According to GGA-PBEsol, IrPt2Ni5Si8 (No. 6) has an a of 7.793 Å, a b-axis lattice constant of 3.410 Å, a lattice constant c of 7.795 Å, a mass per unit volume of 8.856 g/cm^3, an average nearest-neighbor distance of 2.301 Å and a conventional unit cell angle β of 95.03 deg.
At the GGA-PBEsol level, Pd3Cd7 (No. 229) (same cell size and shape as Pd3Ga7) shows a computed VBM–CBM gap of 0.00 eV.
According to HSEsol, Mn2ZnO4 (I41/a) (remark: not the ground state) has a net magnetic moment μ of 1.14 μ_B/atom.
At the MACE-MPA-0 (machine-learned potential) level, AuCd3 (No. 221) shows a volume per atom of 20.4 Å3/atom. In the lab, AuCd3 (P63cm) shows a volume of 20.38 Å³/atom (diffraction).